When GeO3Sr (Pm-3m) is calculated with DFT-HSE06, the isotropic modulus of rigidity is 136 GPa, the effective isotropic Young modulus Y is 330 GPa, the isotropic Poisson's ratio is 0.217, the single-crystal elastic constant C11 is 333 GPa, the single-crystal elastic constant C12 is 125 GPa and the single-crystal elastic constant C13 is 125 GPa.
We ran HSEsol on kesterite Cu2GeS4Zn (I-4) and found that its cell volume per atom is 18.2 Å³/atom.
In experiments on O5PTiTl (Pna21), a = 12.906, b = 6.468, c = 10.519 Å (293 K, diffraction, on the paper's own axes). We ran revPBE on KTP-type O5PTiTl and found that its lattice parameter a is 13.261 Å, its b-axis length is 6.645 Å and its c lattice constant is 10.785 Å.
As measured, Bi2Pb3S6 (Cmcm) has a volume of 25.89 Å³/atom (diffraction). We ran vdW-DF-cx on lillianite (Bi2Pb3S6) and found that its cell volume per atom is 25.5 Å³/atom.
Experimentally, GaLiO2 (Pna21) has a volume of 10.75 Å³/atom (diffraction). When beta-GaLiO2 is calculated with RPBE, the cell volume per atom is 11.6 Å³/atom.
When inyoite (CaB3O3(OH)5·4H2O) is calculated with SCAN (remark: it relaxed far from the starting structure), the lattice parameter a is 8.307 Å, the b-axis length is 11.285 Å, the c lattice constant is 10.883 Å and the unit-cell angle β is 112.91 deg.
In experiments on Sr2Co2O5 (Ima2), the volume is 13.36 Å³/atom (diffraction). We ran revTPSS on Sr2Co2O5 (strontium cobalt oxide) (Ima2) and found that its cell volume per atom is 13.0 Å³/atom.
When 2H-S2Sn is calculated with r2SCAN+rVV10, harmonic, the highest phonon frequency as q → 0 including the nonanalytic term is 359 cm⁻¹.
As measured, Gd4GaSbS9 (Aea2) has a band gap of 2.41 eV (orthorhombic). When Gd4GaSbS9 (Aea2) is calculated with HSE06+D3, the theoretical band gap is 3.16 eV.
When filled skutterudite CeRu4Sb12 is calculated with DFT-PBE, the single-crystal elastic constant C33 is 196 GPa, the single-crystal elastic constant C44 is 45.5 GPa and the single-crystal elastic constant C66 is 45.5 GPa.
We ran optB88-vdW on cubic Laves phase Cr2Zr and found that its isotropic modulus of rigidity is 48.7 GPa, its effective isotropic Young modulus Y is 134 GPa, its isotropic Poisson's ratio is 0.378, its single-crystal elastic constant C11 is 243 GPa, its single-crystal elastic constant C12 is 154 GPa and its single-crystal elastic constant C13 is 154 GPa.
When FeB (Pnma) is measured, the saturation moment per atom is 0.56 μB (FeB type, bulk magnetic measurements). When beta-FeB (Pnma) is calculated with LAK, the magnetic moment is 1.34 μB per atom.
We ran B3LYP on alpha-Li3N and found that its theoretical smallest valence-to-conduction band separation at the same k-point is 2.92 eV.
Measurements on B2CNi2Y (I4/mmm) find a bulk modulus of 201.6 GPa (single crystal, 77 K, from ultrasonic single-crystal elastic constants). We ran HSE06+D3 on B2CNi2Y (I4/mmm) and found that its incompressibility is 209 GPa.
We ran r2SCANh on Al4B14Ba6O33 (P-1) and found that its theoretical band gap is 6.02 eV.
In experiments on Zr5Pb3 (P63/mcm), a = 8.53 Å (Mn5Si3 type). When Zr5Pb3 (P63/mcm) is calculated with vdW-DF3-opt2, the lattice parameter a is 8.594 Å and the c lattice constant is 5.828 Å.
When orthorhombic LaInO3 (Pnma) is calculated with r2SCAN+D3, the theoretical band gap is 3.56 eV.
We ran DFT-PBEsol on Ruddlesden-Popper O4Sr2Ti (remark: of the electrons alone, at long wavelengths) and found that its refractive index n is 2.24 and its birefringence is 0.0662.
When CdGe2Na2S6 (Cc) is calculated with r2SCAN+D3, the lattice parameter a is 7.222 Å, the b-axis length is 12.607 Å, the c lattice constant is 11.547 Å and the unit-cell angle β is 98.49 deg.
We ran r2SCAN0 on FeGe(OH)6 (P1) and found that its magnetic moment is 0.14 μB per atom.
We ran DFT-HSE06 on KAg2SbS4 (I-42m) and found that its theoretical band gap is 1.71 eV.
When CoBr2 (cobalt bromide) (P-3m1) is calculated with DFT-HSE06 (remark: of the electrons alone, at long wavelengths), the refractive index n is 1.86 and the birefringence is 0.321.
Experimentally, BaO3Sn (Pm-3m) has a shear modulus of 99.9 GPa (ceramic, 298 K, 95% dense), a Young's modulus of 244 GPa (powder, ultrasonic pulse-echo) and a Poisson's ratio of 0.221 (polycrystal, 95% dense, ultrasonic pulse-echo). We ran LAK on cubic BaO3Sn (Pm-3m) and found that its isotropic modulus of rigidity is 105 GPa, its effective isotropic Young modulus Y is 258 GPa, its isotropic Poisson's ratio is 0.224, its single-crystal elastic constant C11 is 288 GPa, its single-crystal elastic constant C12 is 89.9 GPa and its single-crystal elastic constant C13 is 89.9 GPa.
When SrCO3 (Pnma) is measured, a = 6.027, b = 5.107, c = 8.414 Å (diffraction, on the paper's own axes). When strontianite (SrCO3) (Pnma) is calculated with BLYP, the lattice parameter a is 6.252 Å, the b-axis length is 5.200 Å and the c lattice constant is 8.564 Å.